First-principles data

| compound | space group | system | method | atomic volume [Å3/atom] | expt. |
|---|---|---|---|---|---|
| La3BaCsSb2TeSeS | No. 160 | - | HSE06 | 36.8 | - |
| Rb2C2O5 | No. 2 | - | r2SCAN | 17.3 | - |
| barium cobalt nickel arsenide BaCoNi4As3 | No. 63 | - | r2SCAN | 15.5 | - |
| barium tungsten oxide Ba3WO6 | No. 148 | - | HSE06 | 16.9 | - |
| La5Sb2As2Te | No. 194 | - | r2SCAN | 33.0 | - |
| CsCuMgSe2 | I-4m2 | - | PBE | 27.1 | - |
| copper cobalt fluoride CuCoF6 | No. 163 | - | r²SCAN+U | 11.0 | - |
| cesium sodium sulfide CsNaS | No. 129 | - | HSE06 | 30.4 | volume = 30.43 Å³/atom (diffraction) |
| MoO3 | Pm | - | r²SCAN+U+rVV10 | 13.3 | MoO3 (Pnma): volume = 12.69 Å³/atom (diffraction) |
| Rb2MgCrCl6 | Cmmm | - | r²SCAN+rVV10 | 24.6 | - |
| Eu2ZnN2 | I4/mmm | - | r2SCAN | 16.8 | - |
| lithium manganese germanide LiMn2Ge | No. 216 | - | r2SCAN | 13.6 | - |
| zirconium arsenide Zr2As | No. 139 | - | r2SCAN | 19.7 | - |
| MnPbSi2O6 | No. 5 | - | r²SCAN+U | 13.4 | - |
| mercury oxide Hg2O | No. 178 | - | r²SCAN+rVV10 | 18.9 | - |
| cesium copper selenide Cs3Cu3Se4 | No. 71 | NM calculation | r2SCAN | 31.0 | - |
| iron nickel nitride Fe3NiN | No. 123 | - | PBE | 10.7 | - |
| intermetallic Sc3Rh3Sn2 | No. 193 | NM calculation | r2SCAN | 18.9 | - |
| thallium platinum sulfide Tl2PtS2 | No. 55 | - | r²SCANh | 24.3 | - |
| intermetallic Ti3RuPd4 | No. 123 | - | r2SCAN | 15.0 | - |
| lithium magnesium manganese sulfide LiMgMn2S4 | No. 7 | - | r2SCAN | 21.4 | - |
| calcium nickel boride CaNi3B2 | No. 180 | - | PBE | 11.0 | - |
| lithium strontium phosphide LiSrP | No. 194 | - | r²SCAN+rVV10 | 22.0 | - |
| NiNbSe3 | C2/m | - | LDA | 20.0 | - |